Experimentally, GaN (P63mc) has a formation enthalpy of -130 kJ/mol, or -0.67 eV per atom (a quantity whose measured values have been debated). Calculations on GaN (P63/mmc, no. 194) with PET-OMAD-S (machine-learned potential) yield a formation energy of -0.04 eV per atom.

Calculations on Na3Cr3VO8 (C2/m, no. 12) with PBE+U yield a formation energy of -2.31 eV per atom.